Formula, Symmetry, Theory, V/N [Å3/atom], measured
AgPdCrF6, Cm, r2SCAN+U, 14, -
Ti3W2C5, R-3m, r2SCAN, 10, -
LiTaOF4, C2, r2SCAN+rVV10, 13, -
AgRuF8, P4/nmm, PBE, 22, -
Ba2Fe5O10, P1, r2SCAN+U, 14, -
Na2Ag2SnTe4, C2/m, r2SCAN, 31, -
SrAl2O(BO3)2, R32, HSE06, 14, volume 13.84 Å³/atom (diffraction)
As2SeS2, C2/c, rev-vdW-DF2, 24, -